- wolframite-type ZnWO4, (001) surface plane, 4.9 Å slab: optB88-vdW E_vac − E_VBM 8.13 eV
- Al2PAs [P3m1], (11-20) surface, 4.0 Å film: PBE mean nearest-neighbour distance 2.343 Å, slab thickness between the outermost nuclei 2.559 Å, shortest interatomic distance d_min 2.312 Å
- MoPI [P63mc], sheet, 1 layer: LDA (remark: doubtful) work function 5.00 eV
- Ge2STe [Cm], (010) surface, 8.1 Å film: HSE06@PBE E_vac − E_VBM 5.26 eV
- tetragonal lithium scandium cobalt hydride (LiScCoH5) [P4/nmm], hafnium substituting for scandium, sublattice concentration 1/4: PBEsol (remark: doubtful) net spin magnetization integrated over the cell 0.436 Bohr magnetons, maximum spin magnetic moment on a single atom 0.065 Bohr magnetons
- monoclinic Hf5VC2N4 [Cm], zirconium substituting for hafnium (site 3 of 5), sublattice concentration 1/15: PBEsol (remark: doubtful) ΔE_sub -0.05 eV
- orthorhombic titanium tantalum niobium carbide (TiTa3NbC5) [Imm2], (010) surface plane, 4.4 Å slab: PBE work function 3.37 eV
- SnPbSi2Ge4 [Cm]: GFN1-xTB (tight binding) θ_D^el 259.2 K
- InGaS3 [R3c], (11-20) surface, 9.5 Å film: PBE0@PBE calculated energy band gap 2.64 eV [lab value: bulk InGaS3 (P61): band gap 2.73 eV (imaging spectroscopic ellipsometry)]
- tetragonal potassium aluminum telluride (KAlTe2) [I4/mcm], (101) surface plane, 8.0 Å slab: PBEsol E_vac − E_CBM 2.78 eV
- Co3B [Pnma], (001) surface, 10.9 Å film: PBEsol electronic density of states near the Fermi level (within about 0.2 eV) 1.052 states/eV per atom, spin polarisation of the electronic states near the Fermi level -57.18 %, maximum spin magnetic moment on a single atom 1.552 Bohr magnetons
- CaBe2Ge2 [P4/nmm], (100) surface, 7.9 Å film: rSCAN (remark: doubtful) electronic density of states near the Fermi level (within about 0.2 eV) 0.233 states/eV per atom